According to optB86b-vdW, the (11-20) face of millerite (NiS) [#160] (9.4-Å-thick slab) (remark: doubtful: it includes the strain energy of another functional's geometry) has a surface energy of 0.92 J/m².
At the LDA level, the (11-20) surface of NaAlSSe [R3m] (12.6 Å film) shows a mean distance to the nearest neighbour of 2.457 Å, a distance between the film's outermost nuclei of 11.43 Å and a shortest distance between two atoms of 2.248 Å.
At the vdW-DF-cx level, a two-dimensional (2D) nanosheet of monoclinic SnTiSe4 [#12] (2-layer) shows a work function of 5.88 eV.
According to MACE-MPA-0+D3(BJ) (machine-learned potential), a neutral native Sr interstitial in rhombohedral Ti2SrBaO6 [#160] (30-atom simulation cell, with respect to the elemental phases) has a defect formation energy of 4.49 eV.
At the LDA level, a two-dimensional (2D) nanosheet of orthorhombic GeS [#62] (3-layer) shows a calculated smallest direct gap of 1.291 eV. As measured, bulk GeS (Pnma) has a smallest direct gap of 1.7 eV (single crystal, 20 K, photoreflectance).
According to PBE, the (11-20) face of trigonal Al2NP [#156] (8.6-Å-thick slab) (remark: doubtful: it includes the strain energy of another functional's geometry) has a surface energy of 0.28 J/m².
At the r²SCAN level, galena (PbS) [#225] shows a volume of 26.7 Å³ per atom. Experiment gives PbS (Fm-3m) a volume of 25.98 Å³/atom (200 K, diffraction).
At the r²SCAN level, monoclinic Al2GaB5N8 [#6] shows a static permittivity of 9.4.
At the PBEsol level, a neutral Mn vacancy (4-fold site) in Mn2NiAuSb2 [R3m] (24-atom cell) shows a density of states within about 0.4 eV of the Fermi level of 0.306 states/eV per atom, a spin polarisation near the Fermi level of 42.51 %, a net spin moment of the cell of 29.03 μB and a largest spin moment on one atom of 3.774 μB.
At the BLYP level, the (100) face of β-GaCuO2 (10.7-Å-thick slab) (remark: doubtful: it includes the strain energy of another functional's geometry) shows a surface energy of 0.71 J/m².
According to LDA, monoclinic Sn4S5Se3 [#6] has a calculated smallest direct gap of 0.891 eV. When SnS1.25Se0.75 (alloy, P-3m1) is measured, the optical gap is 1.71 eV (300 K, piezoreflectance).
At the MACE-MPA-0 (machine-learned potential) level, tetragonal RuZrSr2O6 [#123] shows an energy of formation of -2.63 eV per atom.
At the r2SCAN+D3(BJ) level, the (11-20) surface of CdIn4As4S [R3m] (6.5 Å film) shows an electron affinity of 4.28 eV.
At the PBE level, the (010) face of orthorhombic PtTiSi2 [#26] (9.4-Å-thick slab) shows a surface energy of 1.26 J/m².
According to LDA, monoclinic Ge3Si3N8 [#9] (remark: doubtful: it includes the strain energy of another functional's geometry) has an energy of formation of -1.00 eV per atom.
According to r2SCAN+rVV10, a two-dimensional (2D) nanosheet of tetragonal PbF4 [#139] (2-layer) has an electron affinity of 8.22 eV.
According to PBE, the (110) face of cubic InTe [#225] (6.7-Å-thick slab) has a mean distance to the nearest neighbour of 3.082 Å, a distance between the film's outermost nuclei of 4.314 Å and a shortest distance between two atoms of 3.073 Å.
According to r²SCAN, the (110) face of zinc-blende InAs (13.1-Å-thick slab) (remark: doubtful: it includes the strain energy of another functional's geometry) has a surface energy of 0.56 J/m². Measurements on the (110) surface of InAs (F-43m) find a surface energy of 0.43 J/m² (single crystal, (110) face, indentation).
At the r2SCAN+D3(BJ) level, Ca6Ag6SbAsP4 [P-6] shows a volume of 20.5 Å³ per atom.
According to PBE+D3(BJ), Bi substituting for W (site 3 of 3) in NbW3Se8 [Pmm2] (1 in 6) has a substitution energy of 4.35 eV.
According to PET-OMAD-S (machine-learned potential), the (010) face of beta-Ga2Se3 [#9] (5.8-Å-thick slab) has a surface energy of 0.35 J/m².
According to vdW-DF, the (11-20) face of hexagonal HfB2 (9.4-Å-thick slab) has a density of states within about 0.2 eV of the Fermi level of 0.479 states/eV per atom.
According to PET-OMat-S (machine-learned potential), an Al-on-B substitution in orthorhombic BC2N [#25] (1/8 substitution) has a substitution energy of 4.05 eV.
According to LDA, an Au-on-Cu substitution in monoclinic Al6CuIrMo [#8] (1/4 substitution) has a substitution energy of -0.81 eV.
At the r²SCAN level, the (100) face of monoclinic Au4ZrLu [#12] (8.9-Å-thick slab) (remark: doubtful) shows a density of states at the Fermi level of 0.795 states/eV per atom.
At the AM05 level, orthorhombic SnPbHg2S4 [#65] (remark: doubtful: it includes the strain energy of another functional's geometry) shows an energy of mixing from Pb3SnS4 and Hg3SnS4 in the Cmmm structure of 22.85 meV/atom.
At the LDA level, a sheet of ZrPtP2F2 [Pm] (2 layers) (remark: doubtful) shows a work function of 4.97 eV.
At the r²SCAN level, HfTiZr3N5 [Imm2] (remark: doubtful: it includes the strain energy of another functional's geometry) shows an energy of formation of -1.96 eV per atom.
According to LDA, the (110) face of zinc-blende SnC (8.9 Å thick hydrogen-passivated film) has an ionization potential of 4.67 eV.
According to MACE-MPA-0 (machine-learned potential), a neutral Ge vacancy defect in rhombohedral Mg2GeSiO6 [#146] (40-atom simulation cell, with respect to the elemental phases) has a defect formation energy of 10.57 eV.
At the r²SCAN level, the (11-20) face of rhombohedral Nb3ZrC4 [#166] (4.8-Å-thick slab) shows a work function of 3.75 eV.
According to rigid-ion Morse (force field), the (110) surface of ZrTiO4 [Pmc21] (3.6 Å film) has a surface energy of 0.76 J/m².